{"compound": "rubidium cadmium fluoride", "space_group": "#221", "method": "WC", "remark": "doubtful", "hole conductivity effective mass (directional harmonic mean) [m0]": 0.928}
{"compound": "ordered Zr₀.₅Ti₀.₅Se₂", "system": "two-dimensional crystal, biaxial strain ε∥ = +1%", "method": "DFT-PBEsol", "strain energy per atom [meV per atom]": 1.865, "average in-plane stress (tensile positive) [N/m]": 0.796}
{"compound": "NbTaSi2", "space_group": "P4/mmm", "system": "on the lattice of HfTaSi2", "method": "DFT-r2SCAN", "θD from the mean sound velocity [K]": 373.5}
{"compound": "SbSI", "space_group": "Pnma", "system": "started as Pnma", "lab value": "SbSI (phase not stated): formation enthalpy -25.4 kcal/mol (vapour pressure measurement)", "method": "PET-OMAD-S+D3(BJ) (machine-learned potential)", "formation energy from the elements [eV per atom]": -0.60}
{"compound": "AlScO₃ (aluminum scandium oxide)", "space_group": "#156", "method": "rSCAN", "remark": "doubtful", "hole conductivity effective mass (directional harmonic mean) [m0]": 1.584}
{"compound": "α-gallium nitride", "lab value": "band gap 3.4 eV (wurtzite, optical)", "method": "DFT-HSE06", "computed energy band gap [eV]": 2.98}
{"compound": "ordered GaSe₀.₅S₀.₅", "space_group": "#187", "system": "under uniaxial strain of -1% in the [11̄00] direction", "method": "GLLB-SC", "electron effective mass [m0]": 0.20}
{"compound": "TaVTe₈ (tantalum vanadium telluride)", "space_group": "#89", "system": "+3.6% (110) biaxial strain", "method": "DFT-PBE", "a-axis length [angstrom]": 6.649, "cell parameter along the c axis [angstrom]": 7.154, "calculated density [g cm⁻³]": 6.585, "⟨dNN⟩ [angstrom]": 2.873, "smallest first-neighbour distance of tellurium [angstrom]": 2.868, "maximum distance from Te to its first-shell neighbors [angstrom]": 3.244}
{"compound": "CoNiZn₈O₁₀ (cobalt nickel zinc oxide)", "space_group": "#8", "method": "DFT-r2SCAN", "maximum local spin moment [Bohr magnetons]": 2.630}
{"compound": "intermetallic Fe₂PtNi", "space_group": "#47", "system": "+2% (001) biaxial strain", "method": "DFT-PBEsol", "electronic density of states near the Fermi level (within about 0.2 eV) [states/eV per atom]": 0.658, "mean carrier speed at the Fermi energy [10⁵ m/s]": 3.974, "spin polarization near the Fermi level [%]": -46.99, "maximum local spin moment [Bohr magnetons]": 2.738, "strain energy per atom [meV per atom]": 12.81, "mean in-plane stress σ∥ (positive = tensile) [GPa]": 8.348}
{"compound": "BN", "space_group": "P-6m2", "system": "+1.5% shear strain between [1-100] and [0001]", "method": "rev-vdW-DF2", "⟨dNN⟩ [angstrom]": 1.450, "smallest first-neighbour distance of boron [angstrom]": 1.450, "maximum distance from B to its first-shell neighbors [angstrom]": 1.450}
{"compound": "Mg₂CdZnTe₄ (magnesium cadmium zinc telluride)", "space_group": "#6", "system": "Pm ordering, 62% unlike pairs", "method": "PET-OMAD-S (machine-learned potential)", "average volume per atom [Å³/atom]": 32.2}